HSE06 predicts that Ba$_5$Sb$_2$O$_2$ in P4/mmm, tetragonal has a theoretical energy band gap of 0.88 eV.
PBEsol gives the actinium nickel germanide AcNiGe in P4/nmm, tetragonal a theoretical energy band gap of 0.00 eV.
r2SCAN gives LiIrGa2 in Fm-3m a theoretical energy band gap of 0.00 eV. Experiment gives it a band gap of 0 eV (a metal, no gap).
r2SCAN gives Ti$_2$GeN$_4$ in Fd$\bar{3}$m, cubic a theoretical energy band gap of 0.00 eV.
HSE06 predicts that the aluminum tantalum oxide AlTaO$_4$ in P3$_1$21, trigonal has a theoretical energy band gap of 6.58 eV.
r2SCAN gives Y$_6$Mg$_3$O$_2$N$_2$H$_2$Se$_6$ in P$\bar{1}$, triclinic a theoretical energy band gap of 2.24 eV.
DD-RSH-CAM with spin-orbit coupling gives Ba5SrMg2Si4O16 in C2 a theoretical energy band gap of 8.35 eV.
HSE06 predicts that the gold aluminum fluoride AuAlF$_8$ in P$\bar{1}$, triclinic has a theoretical energy band gap of 3.59 eV.
r2SCAN+rVV10 gives T12-Ge a theoretical energy band gap of 0.62 eV.
HSE06 predicts that CsRbTe$_2$O$_2$F$_{10}$ in P1, triclinic has a theoretical energy band gap of 4.97 eV.
HSE06 gives the barium gallium niobium oxide Ba$_2$GaNbO$_6$ in P$\bar{3}$m1, trigonal a theoretical energy band gap of 4.59 eV.
HSE06 predicts that HgSbP in P3m1, trigonal has a theoretical energy band gap of 0.00 eV.